{"compound": "Pb15RhS32", "space_group": "P1", "method": "HSE06 hybrid DFT", "largest site-resolved magnetic moment [μB]": 0.41, "saturation magnetization [T]": 0.01}
{"compound": "La7Se10", "space_group": "Cc", "method": "r2SCAN meta-GGA", "volume per atom [Å^3/atom]": 27.9}
{"compound": "HfTaBi", "space_group": "P4/nmm, No. 129", "method": "r2SCAN meta-GGA", "area-weighted mean surface energy from the Wulff construction [J/m²]": 0.27, "fraction of the Wulff shape covered by the predominant {hkl} family [%]": 82, "Wulff shape flatness": 8.57, "equilibrium crystal shape (ECS) elongation": 1, "equilibrium morphology sphericity": 0.48}
{"compound": "LiAl₂AsS₂", "space_group": "I4̄m2, No. 119", "method": "r2SCAN+rVV10", "enthalpy of formation [eV per atom]": -1.14}
{"compound": "B-Ta₂O₅", "space_group": "C2/c, No. 15", "expt.": "Ta2O5 (Amm2): band gap 4.0 eV (powder, diffuse reflectance); Ta2O5 (phase not stated): band gap 3.85 eV (crystalline)", "method": "HSE06 hybrid DFT", "calculated lowest direct bandgap [eV]": 4.94, "calculated Eg^SOC [eV]": 4.70}
{"compound": "CsTi₂Nb₄Sb₆", "space_group": "C2/m, No. 12", "method": "r2SCAN+rVV10", "volume per atom [Å^3/atom]": 26.0}
{"compound": "PtGaSi", "space_group": "F4̄3m, No. 216", "system": "(110) surface plane", "method": "r2SCAN meta-GGA", "E_surf [J/m²]": 1.17}
{"compound": "Tl₂Cu₅Te₅", "space_group": "Cmcm, No. 63", "method": "GGA-PBEsol", "net magnetic moment μ [μB/atom]": 0.00}
{"compound": "Sr₃Ag₂S₄", "space_group": "R3̄m, No. 166", "method": "HSE06 hybrid DFT", "calculated lowest direct bandgap [eV]": 2.69, "calculated Eg^SOC [eV]": 2.67}
{"compound": "Ra₂Hf₆N₉", "space_group": "P1̄, No. 2", "method": "r2SCAN meta-GGA", "volume per atom [Å^3/atom]": 15.2}
{"compound": "B₃S₃Cl₃", "space_group": "P6₃/m, No. 176", "system": "(202̄1) surface plane", "method": "r2SCAN+rVV10", "E_surf [J/m²]": 0.10}
{"compound": "full-Heusler Fe₂TaGa", "method": "r2SCAN+rVV10", "bulk modulus K [GPa]": 250}
{"compound": "CdI₂", "space_group": "Ibam, No. 72", "system": "Li-on-Cd substitution", "method": "the study of a defect (r2SCAN+rVV10, against HSE06's band edges, with one trapped carrier's self-interaction removed)", "ΔHf of the defect at EF = E_VBM + Eg/2 in its most favorable growth limit [eV]": 0.88}
{"compound": "hexagonal Mn5Si3", "space_group": "P63/mcm", "system": "(0001) surface", "method": "r2SCAN meta-GGA", "remark": "on (0001), with the saddle 0.05 eV below the gas", "kinetic barrier to dissociative adsorption of NH₃ gas with the r2SCAN meta-GGA [eV]": 0.00}
{"compound": "ScZrGe₂", "space_group": "Amm2, No. 38", "method": "r2SCAN+rVV10", "enthalpy of formation [eV per atom]": -0.91}
{"compound": "Cu₂ZnSiS₄", "space_group": "Cmcm, No. 63", "system": "(110) surface plane", "method": "r2SCAN meta-GGA", "E_surf [J/m²]": 0.16}
{"compound": "Al14As3P11", "space_group": "P3", "method": "r2SCAN+rVV10", "bulk modulus K [GPa]": 88}
{"compound": "Na₂GeSe₃", "space_group": "Cmc2₁, No. 36", "expt.": "Na2GeSe3 (P21/c): band gap 2.6 eV (absorption edge in optical transmission)", "method": "HSE06 hybrid DFT", "calculated lowest direct bandgap [eV]": 2.64, "calculated Eg^SOC [eV]": 2.60}
{"compound": "ScAg₃Hg₂", "space_group": "P6̄2m, No. 189", "method": "r2SCAN meta-GGA", "enthalpy of formation [eV per atom]": -0.17}
{"compound": "Sb₂O₅", "space_group": "C2/c, No. 15", "method": "r2SCAN+rVV10", "net magnetic moment μ [μB/atom]": 0.00}
{"compound": "La₄Os", "space_group": "I4₁/amd, No. 141", "system": "(101) surface plane", "method": "r2SCAN meta-GGA", "remark": "on (101), C next to La, H to La and Os", "kinetic barrier to dissociative adsorption of CH₄ gas with the r2SCAN meta-GGA [eV]": 0.72, "dissociation barrier of adsorbed CH₄ (r2SCAN) [eV]": 0.85, "transition-state energy ETS for dissociative adsorption of CH₄ (r²SCAN) [eV]": 0.72, "dissociative chemisorption energy of CH₄ with fragments on neighbouring sites at the r²SCAN level [eV]": -0.54}
{"compound": "Al2Si2B2O5N2(PO4)(OH)", "space_group": "P1", "method": "evGW0 from r2SCAN", "evGW0 direct band gap [eV]": 7.27}
{"compound": "VAl", "space_group": "P4/mmm, No. 123", "method": "r2SCAN meta-GGA", "volume per atom [Å^3/atom]": 14.8}
{"compound": "YGaO₃", "space_group": "Pnma, No. 62", "method": "r2SCAN+rVV10", "bulk modulus K [GPa]": 178}